Calculated properties

hexagonal ThTl<sub>2</sub>F<sub>6</sub> (No. 189) was studied in DD-r2SCANH, where its theoretical band gap E<sub>g</sub> equals 6.12 eV.
tetragonal AgCuAl<sub>2</sub>S<sub>4</sub> (No. 121) was studied in DD-RSH-CAM, where its theoretical band gap E<sub>g</sub> equals 3.12 eV.
monoclinic Cs<sub>2</sub>SiGeH<sub>6</sub> (No. 6) was studied in hybrid DFT (HSE06), where its theoretical band gap E<sub>g</sub> equals 2.95 eV.
Within DFT (r2SCAN), hexagonal Sc<sub>2</sub>TeSe (No. 194) is found to have a theoretical band gap E<sub>g</sub> of 0.00 eV.
C (Fd-3m) (-2.4% uniaxial strain along [111]) was studied in hybrid DFT (HSE06), where its theoretical band gap E<sub>g</sub> equals 5.37 eV. Experiment gives unstrained C (diamond, Fd-3m) a band gap of 5.47 eV (300 K).
Within DFT (LDA), rhombohedral Cs<sub>3</sub>Au<sub>3</sub>P<sub>2</sub> (No. 166) is found to have a theoretical band gap E<sub>g</sub> of 1.08 eV.
Within PBE0, tetragonal SrAgSCl (No. 129) (-2.4% axial strain in the [001] direction) is found to have a theoretical band gap E<sub>g</sub> of 2.85 eV.
Within hybrid DFT (HSE06), B2 barium monotelluride (-1.5% (001) biaxial strain, out-of-plane dimension fixed) is found to have a theoretical band gap E<sub>g</sub> of 1.39 eV.
tetragonal Ag<sub>2</sub>UO<sub>4</sub> (No. 139) was studied in HISS+SOC, where its theoretical band gap E<sub>g</sub> equals 3.31 eV.
Within HISS, monoclinic CdMg<sub>3</sub>S<sub>2</sub>Te<sub>2</sub> (No. 6) (-1.5% (001) biaxial strain) is found to have a theoretical band gap E<sub>g</sub> of 2.16 eV.
BaSrZrS4 (P21/m) (on the lattice of BaSrTiS4) was studied in hybrid DFT (HSE06), where its theoretical band gap E<sub>g</sub> equals 3.23 eV.
cubic HfMnAuRh (No. 216) was studied in hybrid DFT (HSE06), where its theoretical band gap E<sub>g</sub> equals 0.00 eV.
K4BaSnSe2Te2 (#6) was studied in hybrid DFT (HSE06), where its theoretical band gap E<sub>g</sub> equals 1.64 eV.
Within hybrid DFT (HSE06), orthorhombic cadmium diphosphide (-1.5% axial strain in the [010] direction) is found to have a theoretical band gap E<sub>g</sub> of 2.07 eV. In experiments on unstrained CdP2 (P43212), the band gap is 2.06 eV (single crystal, 300 K).
cubic TiRuIrAl (No. 216) was studied in M11, where its theoretical band gap E<sub>g</sub> equals 5.02 eV.
Within hybrid DFT (HSE06), orthorhombic Cu<sub>2</sub>ZnSnSe<sub>2</sub>Te<sub>2</sub> (No. 42) (remark: doubtful) is found to have a theoretical band gap E<sub>g</sub> of 0.40 eV.
Within hybrid DFT (HSE06), rhombohedral Zr<sub>3</sub>Nb<sub>3</sub>N<sub>4</sub> (No. 155) (lattice parameters set to Zr<sub>3</sub>Mo<sub>3</sub>N<sub>4</sub> values) is found to have a theoretical band gap E<sub>g</sub> of 0.00 eV.
Within DD-r2SCANH, ordered Al0.5Ga0.5SiO3 (#157) is found to have a theoretical band gap E<sub>g</sub> of 7.00 eV.
SrAl2C2 (P-3m1) was studied in r2SCAN+SOC, where its theoretical band gap E<sub>g</sub> equals 0.70 eV.
trigonal ZrSn<sub>2</sub>S<sub>5</sub>Se (No. 156) (-1.6% (0001) biaxial strain) was studied in DFT (LDA), where its theoretical band gap E<sub>g</sub> equals 0.26 eV.
Within HISS, LaScGa2 (Cmmm) is found to have a theoretical band gap E<sub>g</sub> of 0.00 eV.
orthorhombic W<sub>3</sub>MoCo<sub>2</sub> (No. 42) was studied in hybrid DFT (HSE06), where its theoretical band gap E<sub>g</sub> equals 0.00 eV.
Within DFT-PBEsol, Cd3Be2S4Se (R3m) is found to have a theoretical band gap E<sub>g</sub> of 0.76 eV.
Within hybrid DFT (HSE06), K4HgSb2 (R-3m) is found to have a theoretical band gap E<sub>g</sub> of 1.45 eV.
Within HSEsol, tetragonal LiCuGa<sub>2</sub>Se<sub>4</sub> (No. 82) is found to have a theoretical band gap E<sub>g</sub> of 2.16 eV.
Within hybrid DFT (HSE06), CaZnCuGe2 (I-4m2) is found to have a theoretical band gap E<sub>g</sub> of 0.00 eV.
Within hybrid DFT (HSE06), AgI (Fm-3m) is found to have a theoretical band gap E<sub>g</sub> of 1.61 eV. In the lab, AgI (phase not stated) shows a band gap of 2.82 eV.
Within DFT (r2SCAN), Heusler TiCo<sub>2</sub>Si is found to have a theoretical band gap E<sub>g</sub> of 0.00 eV.
HfScCu (I4mm) (on the lattice of HfTiCu) was studied in DFT-PBEsol, where its theoretical band gap E<sub>g</sub> equals 0.00 eV.
Within hybrid DFT (HSE06), hexagonal Sr<sub>3</sub>BSbO<sub>3</sub> (No. 194) is found to have a theoretical band gap E<sub>g</sub> of 2.93 eV.
Within SG4, In2GeTe (I-42d) (+1.6% biaxial strain in the (001) plane, other dimensions held) is found to have a theoretical band gap E<sub>g</sub> of 0.00 eV.
Within HLE17, triclinic MgIn<sub>2</sub>Se<sub>2</sub>S<sub>2</sub> (No. 1) is found to have a theoretical band gap E<sub>g</sub> of 2.20 eV.